Calculated properties

Calculations on CuAgCl2 [R-3m, no. 166] with r²SCANh (remark: doubtful: the step to a band edge, which was taken from another method's bands, may not hold here) yield a calculated E_g of 1.47 eV. Experiment gives SiO2 (P42/mnm) at ambient pressure a volume of 7.76 Å³/atom (diffraction). Calculations on stishovite (SiO2) (at 4 GPa) with DFT-PBEsol yield a mean atomic volume of 7.8 Å³/atom. Calculations on Ge2C [Fd-3m, no. 227] with hybrid DFT (HSE06) yield a calculated E_g of 0.00 eV. With DFT-PBEsol, we obtain for MoTa2N3 [P-6, no. 174] a DOS near E_F (about ±0.2 eV) of 0.418 states/eV per atom. With LAK, we obtain for AuLaSSe [Amm2] (at 1 GPa) a DOS near E_F (about ±0.2 eV) of 0.190 states/eV per atom and a Fermi-surface average of v_F of 9.552 10⁵ m/s. In the lab, unstrained MoCl3 (C2/m) shows a volume of 22.22 Å³/atom (diffraction). Calculations on α-MoCl3 [C2/m] (-1.2% biaxial strain in the (001) plane) with rVV10 yield a mean atomic volume of 22.4 Å³/atom. Calculations on a two-dimensional structure of MoWO6 (+2.4% biaxial strain in its plane) with DFT-PBEsol (remark: doubtful) yield an E_vac − E_CBM of 6.61 eV. Calculations on Pb5SnGe6 [P-4m2, no. 115] with PET-OMAD-S (machine-learned potential) (remark: without LO-TO splitting) yield a top zone-centre optical mode of 206 cm-1. With DFT-PBEsol, we obtain for LaGe2TaO8 [I-4m2, no. 119] an effective mass of electrons of 0.43 m0. With PET-OMat-S (machine-learned potential), we obtain for SnMg2GeO6 [R3, no. 146] an elastic stiffness coefficient c44 of 68.33 GPa, a Poisson's ratio (Voigt–Reuss–Hill average) of 0.268, a speed of sound (longitudinal, polycrystalline) of 7.062 km/s, a transverse acoustic velocity v_T in polycrystalline form of 3.974 km/s and a Debye temperature from elastic wave velocities of 593.9 K. Calculations on Ga3AlO6 [Cm, no. 8] (-1% biaxial strain in the (010) plane) with PBE+D3(BJ) (remark: doubtful) yield a hole conductivity effective mass (directional harmonic mean) of 3.144 m0. In the lab, unstrained CoPd (alloy, Fm-3m) shows an ordered moment of 2 μB (for Co, neutron diffuse scattering). With DFT-PBE, we obtain for CoPd [R-3m] (-1.5% biaxial strain in the (10-10) plane) a DOS near E_F (about ±0.2 eV) of 1.164 states/eV per atom, a Fermi-surface average of v_F of 3.355 10⁵ m/s, a spin polarization P close to the Fermi level of -76.67 %, a maximum site-projected spin moment of 1.921 Bohr magnetons, an elastic strain energy of 6.119 meV/atom and a mean biaxial stress (tension positive) of -4.988 GPa. With DFT-PBEsol, we obtain for V2CuO6 [P-1, no. 2] (+1.5% biaxial strain in the (010) plane) a longest V bond length in the first coordination shell of 1.983 Å. Experimentally, unstrained CoB (Pnma) has a band gap of 0 eV (a metal, no gap). With rev-vdW-DF2, we obtain for CoB [Pnma] (-2.25% biaxial strain in the (001) plane, other dimensions held) a calculated E_g of 0.00 eV. Calculations on Pb2SbVO6 [Amm2, no. 38] with DFT-PBE yield an E_form of -1.60 eV atom⁻¹. Calculations on Al4PAs3 [Pmm2] (+2% biaxial strain in the (001) plane) with GW (G0W0@PBE) yield a calculated lowest direct bandgap of 1.825 eV.